Calculated properties

Calculations on PbSr₃S₄ (space group Pmmm) with GGA-PBEsol (remark: without LO-TO splitting) yield an ω_max(Γ) of 238 cm-1.
With HSE06, we obtain for Cu2ZrP2 (space group P-3m1) (on the lattice of Cu2ZrAs2) (remark: without LO-TO splitting) an ω_max(Γ) of 291 cm-1.
Calculations on GaCu₂BTe₄ (space group I-4) ([100] axis strained uniaxially by -0.5%) with GGA-PBEsol (remark: without LO-TO splitting) yield an ω_max(Γ) of 493 cm-1.
Calculations on CuLuO₂ (space group P6₃/mmc) with GGA-PBEsol (remark: without LO-TO splitting) yield an ω_max(Γ) of 738 cm-1.
Calculations on GaTiSi (space group Cmcm) (under biaxial strain of +2.4% in the (001) plane, other dimensions fixed) with SevenNet-0 (machine-learned potential) (remark: without LO-TO splitting) yield an ω_max(Γ) of 312 cm-1.
Calculations on CaNiN (calcium nickel nitride) (space group P4₂/mmc) with GGA-PBEsol (remark: without LO-TO splitting) yield an ω_max(Γ) of 866 cm-1.
Calculations on 2H-tungsten(IV) sulfide (space group P6₃/mmc) ([1-100] axis strained uniaxially by -3%) with rev-vdW-DF2 (remark: without LO-TO splitting) yield an ω_max(Γ) of 435 cm-1. Experiment gives unstrained WS2 (P63/mmc) a highest zone-centre phonon of 438.3 cm⁻¹ (powder, 300 K, infrared reflectance).
With r²SCAN, we obtain for Mg2CdHgZnSe5 (space group Cm) (on the lattice of Mg2CdHgZnS5) (remark: without LO-TO splitting) an ω_max(Γ) of 364 cm-1.